Fe4STe3 in Fmm2
functional: DFT (PBE)
unit-cell parameter a: 7.151 Å
cell parameter along the b axis: 7.155 Å
c-axis length: 13.88 Å
ρ: 5.970 g/cm^3
mean nearest-neighbour distance: 2.378 Å
S–neighbour distance averaged over the 4 closest atoms: 2.260 Å

rock-salt calcium monoselenide
functional: DFT (PBEsol)
unit-cell parameter a: 5.867 Å
ρ: 3.915 g/cm^3
mean nearest-neighbour distance: 2.934 Å
shortest interatomic distance: 2.934 Å
measured: a = 5.91 Å (host lattice for dilute Eu2+ doping), density 3.806 g/cm³

In3GaAlP5 in R3m, Sb substituting for Ga, 1 in 4
functional: DFT (PBEsol)
unit-cell parameter a: 4.081 Å
c-axis length: 49.22 Å
average nearest-neighbor distance at the 4-coordinate dopant site: 2.636 Å
relative change in mean atomic volume: 1.554 %

RuFe2Pt in P4/mmm, Ag substituting for Ru, 1 in 8
functional: DFT (PBEsol)
unit-cell parameter a: 3.827 Å
c-axis length: 3.516 Å
average nearest-neighbor distance at the 12-coordinate dopant site: 2.685 Å
relative change in mean atomic volume: 0.993 %

ordered CuGa₀.₅Al₀.₅Se₂ in I-4, tetragonal, As_Se defect, 1 out of 16
functional: DFT-LDA
unit-cell parameter a: 5.487 Å
c-axis length: 11.01 Å
average nearest-neighbor distance at the 4-coordinate dopant site: 2.341 Å
relative change in mean atomic volume: -0.001 %

ordered Mg₀.₂₅Zn₀.₇₅Te in I-42m, tetragonal
functional: DFT (PBEsol)
unit-cell parameter a: 6.156 Å
c-axis length: 12.29 Å
ρ: 5.210 g/cm^3
mean nearest-neighbour distance: 2.645 Å
Zn–neighbour distance averaged over the 4 closest atoms: 2.632 Å

Fe₂PtPd in Cmmm, orthorhombic
functional: DFT (PBEsol)
unit-cell parameter a: 5.351 Å
cell parameter along the b axis: 7.422 Å
c-axis length: 2.674 Å

MoCoAl₁₀ in R-3, rhombohedral
functional: r2SCAN meta-GGA
unit-cell parameter a: 4.856 Å
c-axis length: 25.91 Å

SnBiSbS4, sheet
functional: r2SCAN meta-GGA
unit-cell parameter a: 3.998 Å
height difference Δz between the highest and lowest atoms: 9.933 Å

LiYS2 in R-3m
functional: DFT (PBEsol)
unit-cell parameter a: 3.862 Å
c-axis length: 18.21 Å
measured: a = 3.898, c = 18.56 Å

ordered W₀.₅Mo₀.₅O₃ in P4mm, tetragonal, Cr_Mo defect, 1 out of 4
functional: r2SCAN meta-GGA
unit-cell parameter a: 5.250 Å
c-axis length: 4.031 Å
average nearest-neighbor distance at the 5-coordinate dopant site: 1.768 Å
relative change in mean atomic volume: -1.278 %

β-disilver selenide, As_Se defect, 1 out of 8
functional: DFT (PBEsol)
unit-cell parameter a: 4.489 Å
cell parameter along the b axis: 6.920 Å
c-axis length: 7.313 Å
average nearest-neighbor distance at the 6-coordinate dopant site: 2.647 Å
relative change in mean atomic volume: -0.670 %

Ba₂LaAg₃O₇ in Pmmm, orthorhombic
functional: DFT (PBE)
unit-cell parameter a: 4.054 Å
cell parameter along the b axis: 4.225 Å
c-axis length: 12.47 Å

ZrSn₂S₆ in P-3m1, trigonal, Ta_Zr defect, 1 out of 4
functional: PBE+D3(BJ)
unit-cell parameter a: 3.629 Å
c-axis length: 17.32 Å
average nearest-neighbor distance at the 6-coordinate dopant site: 2.487 Å
relative change in mean atomic volume: -1.607 %

YAl₂InN₄ in P2/m, monoclinic
functional: DFT (PBEsol)
unit-cell parameter a: 5.343 Å
cell parameter along the b axis: 3.144 Å
c-axis length: 5.443 Å
ρ: 6.016 g/cm^3
mean nearest-neighbour distance: 2.137 Å
In–neighbour distance averaged over the 6 closest atoms: 2.316 Å

ordered Ga₀.₅Al₀.₅Sb₀.₂₅As₀.₇₅ in Fmm2, orthorhombic, Si_Al defect, 1 out of 8
functional: DFT (PBEsol)
unit-cell parameter a: 8.172 Å
cell parameter along the b axis: 8.279 Å
c-axis length: 11.47 Å
average nearest-neighbor distance at the 4-coordinate dopant site: 2.466 Å
relative change in mean atomic volume: -0.005 %

ordered CdS₀.₄Se₀.₄Te₀.₂ in I-4m2, tetragonal
functional: DFT (PBE)
unit-cell parameter a: 4.381 Å
c-axis length: 30.67 Å

rock-salt AlAs in Fm-3m
functional: DFT (PBE)
unit-cell parameter a: 5.308 Å
ρ: 4.527 g/cm^3
mean nearest-neighbour distance: 2.654 Å
Al–neighbour distance averaged over the 6 closest atoms: 2.654 Å
measured: AlAs (zincblende, F-43m): density 3.76 g/cm³ (calculated from lattice parameter)

Ga5AlAs6 in P3m1, Fe substituting for Ga (site 3 of 5), 1 in 15
functional: DFT (PBEsol)
unit-cell parameter a: 3.998 Å
c-axis length: 19.84 Å
average nearest-neighbor distance at the 4-coordinate dopant site: 2.375 Å
relative change in mean atomic volume: -0.516 %

LiScCoH₅ in P4/nmm, tetragonal, Ti_Sc defect, 1 out of 4
functional: DFT (PBE)
unit-cell parameter a: 4.464 Å
c-axis length: 6.534 Å
average nearest-neighbor distance at the 8-coordinate dopant site: 2.054 Å
relative change in mean atomic volume: -2.541 %

ordered Ga₀.₇₅Al₀.₂₅As₀.₇₅Sb₀.₂₅ in Cm, monoclinic
functional: DFT (PBE)
unit-cell parameter a: 7.172 Å
cell parameter along the b axis: 4.151 Å
c-axis length: 13.79 Å
ρ: 4.788 g/cm^3
mean nearest-neighbour distance: 2.509 Å
As–neighbour distance averaged over the 4 closest atoms: 2.514 Å

ilmenite TiFeO₃
functional: DFT (PBEsol)
unit-cell parameter a: 5.019 Å
c-axis length: 13.86 Å
measured: a = 5.088, c = 14.073 Å (ilmenite, 298 K)

monoclinic lanthanum orthotantalate
functional: DFT (PBEsol)
unit-cell parameter a: 7.627 Å
cell parameter along the b axis: 5.530 Å
c-axis length: 7.786 Å
measured: a = 7.701, b = 5.561 Å (monoclinic P21/c, ceramic, powder XRD, on the paper's own axes)

Cs2GeF6 in Fm-3m
functional: DFT (PBE)
unit-cell parameter a: 9.185 Å
ρ: 3.879 g/cm^3
mean nearest-neighbour distance: 2.160 Å
shortest interatomic distance: 1.841 Å
measured: a = 9.01 Å (K2PtCl6 type (J1_1)), density 4.1 g/cm³ (I1_1)